Within optB88-vdW, a sheet of Pb3SO6 in No. 11 (thickness 1 layer) (remark: doubtful: it includes the strain energy of another functional's geometry) is found to have a formation energy from the elements of -1.3 eV/atom.

Within DFT (PBEsol), Ga3In2AlP6 in No. 8 is found to have a formation energy from the elements of -0.2 eV/atom.

SnTiCd2O6 in No. 146 was studied in BLYP, where its formation energy from the elements equals -2.0 eV/atom.

Experiment gives GeS (Pnma) a formation enthalpy of -69 kJ/mol (orthorhombic). alpha-GeS was studied in rev-vdW-DF2, where its formation energy from the elements equals -0.4 eV/atom.

Within PW91, ordered In0.5Al0.5Sb in No. 160 (remark: doubtful: it includes the strain energy of another functional's geometry) is found to have a formation energy from the elements of -0.2 eV/atom.

Within DFT (PBE), TiTlAsSe5 in No. 2 is found to have a formation energy from the elements of -0.5 eV/atom.

Experiment gives GeO2 (P3221) a formation enthalpy of -132.58 kcal/mol, or -1.9164 eV/atom (hexagonal, 298 K, fluorine bomb calorimetry). α-quartz GeO2 was studied in RPBE (remark: doubtful: it includes the strain energy of another functional's geometry), where its formation energy from the elements equals -1.4 eV/atom.

PbAl2CaSi in No. 156 was studied in PET-OMAD-S (machine-learned potential), where its formation energy from the elements equals -0.2 eV/atom.

ordered NbMoSe3Te0.5S0.5 in No. 156 was studied in SevenNet-l3i5 (machine-learned potential) (remark: doubtful: it includes the strain energy of another functional's geometry), where its formation energy from the elements equals -0.7 eV/atom.

Within DFT-LDA, ordered Cd0.5Hg0.5ZnPBr0.25Cl0.75 in No. 42 (remark: doubtful: it includes the strain energy of another functional's geometry) is found to have a formation energy from the elements of -0.5 eV/atom.

Within DFT (PBE), VInB2O6 in R-3 is found to have a formation energy from the elements of -2.2 eV/atom.

As measured, PtCo (P4/mmm) has a formation enthalpy of -25 kJ/mol (thermochemical compilation). PtCo in No. 51 was studied in MACE-MPA-0 (machine-learned potential), where its formation energy from the elements equals -0.1 eV/atom.

Within DFT (PBE), PtPdNa4As4 in No. 12 is found to have a formation energy from the elements of -0.4 eV/atom.

Al5CuAg4 in No. 187 was studied in PET-OMat-S (machine-learned potential), where its formation energy from the elements equals -0.1 eV/atom.

Within SevenNet-0 (machine-learned potential), ordered CdS0.4Se0.4Te0.2 in No. 119 is found to have a formation energy from the elements of -0.6 eV/atom.

PdAuSn8 in C222 was studied in PET-OMAD-S (machine-learned potential), where its formation energy from the elements equals -0.2 eV/atom.